[a learned potential, at 300 K with vibrations, on a structure that the potential relaxed and DFT didn't] Ba2Au17 (#166): finite-temperature volume V at room temperature (MLIP, vibrations included) = 19.81 Å³ per atom
[PBE, from the optical spectrum] TlPd2Te2 (#139), wavelength: 633, thickness: 10: conduction-electron plasma energy = 4.61 eV
[r2SCAN] Li6GeSi2O9 (Cmc21): magnetization M = 0.0 Bohr magnetons per atom
[PBE] Th2Pd2Se (#139): minimum plasma frequency over all directions = 0.90 eV, highest Drude plasma frequency along any direction = 4.25 eV, v_F (rms) = 5.08 10⁵ m/s, bulk resistivity times mean free path, ρ_0λ = 21.8 10⁻¹⁶ Ω m², best-axis ρλ product = 15.1 10⁻¹⁶ Ω m², resistivity × electron MFP, worst axis = 208.5 10⁻¹⁶ Ω m²
[r2SCAN] RuOsSi2 (#225): magnetization M = 0.0 Bohr magnetons per atom
[r2SCAN] LaNiPb (#109): atomic volume = 25 Å³ per atom
[r2SCAN] BaSn3Te2S2 (Pm): atomic volume = 31 Å³ per atom
[r2SCAN] lithium hexafluorosilicate (Li2SiF6) (#164): ΔE_f = -3.3 eV atom⁻¹; vs measured: Li2SiF6 (P321): formation enthalpy -704.4 kcal/mol (298 K)
[HSE06, on the structure from r2SCAN] Cd6Nb6O19Se2 (I-42d): electronic contribution to the relative permittivity at the HSE06 level = 5.24
[HSE06] LuCuS2 (#156): calculated energy gap = 2.4 eV
[r2SCAN] ZrVP (#62): current spin polarization P (majority minus minority) = 0.0 %, minimum plasma frequency over all directions = 2.49 eV, highest Drude plasma frequency along any direction = 2.84 eV, bulk resistivity times mean free path, ρ_0λ = 22.5 10⁻¹⁶ Ω m², best-axis ρλ product = 20.0 10⁻¹⁶ Ω m², resistivity × electron MFP, worst axis = 26.5 10⁻¹⁶ Ω m²
[r2SCAN+rVV10] Bi2IBr (#12): highest hole effective mass in any crystal direction = 4.16 m_e, splitting between the top two valence bands at the VBM = 0.41 eV, minimum energy separation to the next conduction band for states near the CBM = 0.43 eV, minimum splitting between the top two valence bands near the VBM = 0.31 eV, mean effective mass m* of the heavier charge carrier = 0.65 m_e
[r2SCAN+rVV10] CaAu3P2 (#194): magnetization M = 0.0 Bohr magnetons per atom
[PBEsol, at 300 K with vibrations] alpha-IrSn4: vibrationally corrected PBEsol equilibrium volume at room temperature = 23.12 Å³ per atom; vs measured: IrSn4 (I41/acd): volume 22.66 Å³/atom (diffraction)
[Boltzmann equation in PET-MAD, on a structure that the potential relaxed and DFT didn't] PWO (PbWO4) (#88), temperature: 300: wave-like tunneling fraction of κ_L at room temperature from the Boltzmann transport equation with a machine learning potential = 25 %, fraction of the scattering of heat-carrying phonons arising from four-phonon (4ph) processes at room temperature in a Boltzmann transport calculation with a machine learning interatomic potential (MLIP) = 17 %, cutoff MFP giving half of the total lattice thermal conductivity at room temperature by the BTE with a machine-learned force field = 3.5 nm
[optB86b-vdW] Ge4As3P5 (Cm): volumetric mass density = 3.97 g/cm³